We ran PBEsol on an atomically thin sheet of NiPS3 (nickel phosphorus trisulfide) (remark: doubtful) and found that its mean density of states in a window of roughly ±0.2 eV centred on E_F is 0.612 states/eV per atom. When Sr4As2O in I4/mmm is calculated with r2SCAN, the lowest zone-center optical phonon frequency (negative if imaginary) is 53.82 cm⁻¹. We ran LDA on Pb2SbAuTe5 in P3m1 and found that its E_form is -0.13 eV/atom. We ran PET-MAD-S 1.6 (machine-learned potential) on B2 ruthenium aluminide in Pm-3m (+1.6% [001] uniaxial strain) and found that its lowest zone-center optical phonon frequency (negative if imaginary) is 314.9 cm⁻¹. We ran PBEsol on ordered CdS0.5Se0.5 in P3m1 and found that its volume is 26.5 Å³/atom. We ran PBEsol on PbFCl-type BaFI (+1.6% [100] uniaxial strain) (remark: without LO-TO splitting) and found that its top zone-centre optical mode is 242 cm⁻¹. We ran PBEsol on an atomically thin sheet of ReSSe and found that its mean density of states in a window of roughly ±0.2 eV centred on E_F is 0.271 states/eV per atom. We ran PBE on WTi in Pm-3m (+1.2% [111] uniaxial strain) (remark: without LO-TO splitting) and found that its top zone-centre optical mode is 239 cm⁻¹. In the lab, ZrO2 (tetragonal, P42/nmc) shows a smallest direct gap of 5.87 eV (film, nanostructure, 5 nm layers in Al2O3 nanolaminate, Al2O3 absorption subtracted, optical transmission and reflection). When t-zirconium dioxide (+2% [100] uniaxial strain) is calculated with HSE06@PBE, the calculated direct band gap is 6.099 eV. When Ga2Y in P6/mmm (-1.5% [0001] uniaxial strain) is calculated with PBEsol, the mean density of states in a window of roughly ±0.2 eV centred on E_F is 0.449 states/eV per atom, the average band velocity magnitude at E_F is 5.994 10⁵ m/s and the strain-induced change in total energy is 1.472 meV per atom. When Fe3AuNi8 in Pmmm is calculated with SevenNet-l3i5 (machine-learned potential), the G_H is 66.70 GPa, the Young's modulus (Voigt–Reuss–Hill average) is 179.2 GPa, the VRH Poisson's ratio is 0.344, the longitudinal sound speed in the polycrystalline material is 5.328 km/s, the polycrystalline shear wave velocity is 2.601 km/s and the elastic-constant Debye temperature T_D is 383.1 K. Measurements on LiTaO3 (R3c) find a band gap of 4.7 eV. We ran HSE06 on LiTaO3 (lithium tantalate) in Cmcm and found that its calculated band gap E_g is 5.27 eV. When MnCoNi6 in Pmm2 (+4.5% uniaxial strain along [001]) is calculated with PBE, the calculated band gap E_g is 0.00 eV. When Hg3S2Te in P3m1 is calculated with WC, the E_form is -0.13 eV/atom. When ordered Zr0.75Ti0.25S2 in Amm2 is calculated with PBE, the E_form is -1.25 eV/atom. When Cd8S4Se3Te in Pm is calculated with Stillinger-Weber (force field), the volume is 26.9 Å³/atom. When Ni7CuC2 in P4/mmm is calculated with PET-OMat-S (machine-learned potential), the c44 is 37.08 GPa. When ordered Ge0.5Si0.5C in P3m1 is calculated with PBEsol, the E_form is 0.06 eV/atom. We ran optB88-vdW on Rh2Co in Fm-3m and found that its calculated band gap E_g is 0.00 eV. We ran HSE06@PBE on PbB2GeO6 in R-3 (biaxially strained by +3% in the (0001) plane) and found that its calculated band gap E_g is 4.84 eV. When WTaSe4 in P-6m2 is calculated with rev-vdW-DF2, the mean density of states in a window of roughly ±0.2 eV centred on E_F is 0.436 states/eV per atom. When InSc2P3 in P-6m2 is calculated with r2SCAN, the E_form is -0.99 eV/atom. Experiment gives Mo5B2Si (I4/mcm) at ambient pressure a volume of 12.47 Å³/atom (diffraction). We ran PET-OMat-S (machine-learned potential) on Mo5B2Si T2 phase (10 GPa) and found that its volume is 12.2 Å³/atom. We ran PBEsol on In2GeO2 in C2/c and found that its mean density of states in a window of roughly ±0.2 eV centred on E_F is 0.250 states/eV per atom.